crystal, space group, theory, elastic stiffness constant C44 [GPa], Hill-averaged Poisson ratio, longitudinal sound velocity v_l (polycrystalline) [km s⁻¹], transverse acoustic velocity v_T in polycrystalline form [km s⁻¹], Θ_D (elastic) [K], experiment
rocksalt TiC, "Fm-3m, #225", PBE, 169.6, 0.212, 10.07, 6.089, 924.4, "C44 = 175 GPa (cubic, single crystal, 298 K), Poisson's ratio = 0.19, longitudinal speed of sound = 10.03 km/s (298 K), transverse speed of sound = 6.1 km/s (ceramic, 96% dense, pulse-echo ultrasonic), Debye temperature = 940 K (from elastic constants)"
BeZnS2, "P-4m2, #115", PET-OMAD-S (machine-learned potential), 60.38, 0.269, 6.472, 3.637, 472.6, -
ScYN2, "P4/nmm, #129", PBEsol, 138.2, 0.197, 8.384, 5.150, 722.8, -
YGa2, "P6/mmm, #191", PET-OMAD-S (machine-learned potential), 52.55, 0.203, 4.813, 2.938, 354.8, -